| compound | space group | system | method | remark | result | observed |
|---|---|---|---|---|---|---|
| GaAlAsSb | Pmm2 | -1.5% uniaxial strain along [100] | PET-OMat-S+D3(BJ) (machine-learned potential) | - | strain energy per atom 1.714 meV per atom; uniaxial normal stress (compression negative) -1.413 GPa | - |
| WS2 | - | sheet, -1% biaxial strain in its plane | PBE | doubtful | average electron effective mass 0.32 mₑ | - |
| β-Sn$_{3}$N$_{4}$ | - | - | PET-MAD-S 1.6 (machine-learned potential) | - | elastic stiffness constant C$_{44}$ 31.31 GPa | - |
| Heusler TiCo2Mn | Fm-3m | - | PBE | - | elastic stiffness constant C$_{44}$ 105.9 GPa; maximum atom-resolved spin moment 3.121 μB; ν$_{VRH}$ 0.297; longitudinal sound speed in the polycrystalline material 6.139 km/s; transverse sound velocity v$_{t}$ of the polycrystalline aggregate 3.297 km/s; θ$_{D}$ from elastic constants 473.0 K | - |
| TaNbBi2 | Imm2 | - | PBEsol | - | D$_{calc}$ 12.84 g cm⁻³; average distance from each atom to its closest neighbor 2.851 Å; cell length a 3.775 Å; length of lattice vector b 3.833 Å; unit-cell parameter c 12.37 Å; average distance from the Bi site to its 6 nearest neighbors 2.856 Å | - |
| boron subarsenide (B$_{6}$As) | - | - | PBEsol | - | heat of formation -0.17 eV per atom | - |
| orthorhombic Mo2 S8 W1 Zr1 | Pmm2 | - | TPSS | doubtful: the average over energy may be far from the value at the Fermi level itself, and can even change the other way | density of states within about 0.4 eV of the Fermi energy 0.294 states/eV per atom | - |
| S2 Se4 Ta3 | - | atomically thin sheet | PBE | - | density of states within about 0.2 eV of the Fermi energy 0.511 states/eV per atom | - |
| orthorhombic H1 Na1 O4 Si1 Zn1 | P2$_{1}$2$_{1}$2$_{1}$ | biaxially strained by +0.75% in the (100) plane | PBE+D3(BJ) | - | calculated bandgap 3.59 eV | - |
| orthorhombic Al2 Co1 La1 | Cmmm | - | PBEsol | doubtful: it includes the strain energy of another functional's geometry | heat of formation -0.39 eV per atom | - |
| orthorhombic ordered MoS$_{1.5}$Se$_{0.5}$ | Pmn2$_{1}$ | biaxially strained by -3% in the (010) plane | GFN1-xTB (tight binding) | doubtful: it relaxed to a cell whose proportions differ from the given one's by over 8% | strain energy per atom 19.64 meV per atom; direction-averaged in-plane stress σ$_{ip}$ (positive for tension) -5.957 GPa | - |
| In3NPAs | P3m1 | - | LAK | - | density of states within about 0.2 eV of the Fermi energy 0.093 states/eV per atom | - |
| cubic Ir | Im$\bar{3}$m | - | r2SCAN+rVV10 | - | V/N 14.8 Å3/atom | Ir (Fm-3m): volume 14.15 Å³/atom (diffraction) |
| tetragonal Cu1 Ge1 Hf1 | I4/mmm | - | PBEsol | - | V/N 15.6 Å3/atom | - |
| trigonal Ge2 Pt1 Zn1 | P$\bar{3}$m1 | - | PBE | - | B$_{0}$ 82 GPa | - |
| Co2PI | P-6m2 | at 15 GPa | PBE | - | cell length a 3.272 Å; unit-cell parameter c 6.164 Å; D$_{calc}$ 8.012 g cm⁻³; average distance from each atom to its closest neighbor 2.339 Å; min. P–1NN distance 2.224 Å; longest P–X distance (X = first-shell neighbor) 2.224 Å | - |
| tetragonal Co1 Fe1 Sc1 Ta1 | P4mm | - | PBE | - | D$_{calc}$ 9.488 g cm⁻³; average distance from each atom to its closest neighbor 2.641 Å; cell length a 3.073 Å; unit-cell parameter c 6.315 Å; average distance from the Fe site to its 14 nearest neighbors 2.860 Å | - |
| In | Im-3m | - | AM05 | - | V/N 25.8 Å3/atom | In (I4/mmm): volume 25.49 Å³/atom (diffraction) |
| orthorhombic O3 Pb1 Sn1 | Amm2 | -3.6% biaxial (001) strain at constant perpendicular cell length | AM05 | - | hole conductivity effective mass (directional harmonic mean) 0.758 mₑ; strain energy per atom 38.44 meV per atom; direction-averaged in-plane stress σ$_{ip}$ (positive for tension) -13.23 GPa | - |
| tetragonal Ba2 O6 Pb1 Sn1 | P4/mmm | P4/mmm ordering, 33% unlike pairs | MACE-MPA-0 (machine-learned potential) | - | V/N 15.6 Å3/atom | - |
| hexagonal Co1 Sb6 Se2 | P$\bar{6}$2m | - | LDA | without LO-TO splitting | ω$_{max}$(Γ) 185 1/cm | - |
| monoclinic S1 Se1 Te1 Zn3 | Cm | - | PBE | - | cell length a 13.54 Å; length of lattice vector b 4.091 Å; unit-cell parameter c 5.758 Å; D$_{calc}$ 4.998 g cm⁻³; average distance from each atom to its closest neighbor 2.434 Å; angle between the a and c axes of the conventional cell 115.1 degrees | - |
| tetragonal La1 Na1 O6 Pb2 | I$\bar{4}$2m | - | mBJ | - | hole conductivity effective mass (directional harmonic mean) 0.737 mₑ | - |
| trigonal Nb1 S7 Se1 W3 | P3m1 | - | rev-vdW-DF2 | - | V/N 18.6 Å3/atom | - |